DFT results

Calculations on NbNi6Ga in P4/mmm with WC (remark: doubtful: it includes the strain energy of another functional's geometry) yield an enthalpy of formation of -0.35 eV per atom.

Calculations on KLu2NbO6 in C2/m with HSE06 yield an enthalpy of formation of -3.10 eV per atom.

Calculations on Ga₂Te₂S₃ in C2/m, #12 with SevenNet-0+D3(BJ) (machine-learned potential) yield an enthalpy of formation of -0.36 eV per atom.

Calculations on Ru₄PtAl₅ in P4/mmm, #123 with PBEsol yield an enthalpy of formation of -0.74 eV per atom.

With r2SCAN, we obtain for NiRh₂Al₃ in P3̄m1, #164 an enthalpy of formation of -0.95 eV per atom.

Calculations on YCuAu₂ in I4/mmm, #139 with MACE-MPA-0 (machine-learned potential) yield an enthalpy of formation of -0.51 eV per atom.

With PET-OMAD-S (machine-learned potential), we obtain for KGaS3 in Cmc21 an enthalpy of formation of -0.42 eV per atom.

Calculations on Cu₂In₂B in Immm, #71 with PBEsol yield an enthalpy of formation of 0.34 eV per atom.

With HSE06, we obtain for CsRb₂BiF₆ in R3, #146 an enthalpy of formation of -2.70 eV per atom.

Experiment gives RuO2 (P42/mnm) a formation enthalpy of -305.1 kJ/mol, or -1.054 eV/atom (298 K, Kubaschewski thermochemical tables). With MACE-MPA-0 (machine-learned potential), we obtain for rutile-type RuO₂ an enthalpy of formation of -1.17 eV per atom.

Calculations on Ca4RuN4 in P-1 with PBEsol yield an enthalpy of formation of -0.72 eV per atom.

With rSCAN, we obtain for Pt₂AuZn in Pmm2, #25 (remark: doubtful: it includes the strain energy of another functional's geometry) an enthalpy of formation of -0.22 eV per atom.

Calculations on LaAu₂ZnSi in I4̄m2, #119 with r2SCAN yield an enthalpy of formation of -0.64 eV per atom.

Calculations on V₂MoPd in P4/mmm, #123 with HSE06 yield an enthalpy of formation of -0.12 eV per atom.

Calculations on CaSnZnSb₂ in Cmc2₁, #36 with HSE06 yield an enthalpy of formation of -0.40 eV per atom.

With LDA, we obtain for Ti₄C₃N in Pm3̄m, #221 an enthalpy of formation of -1.29 eV per atom.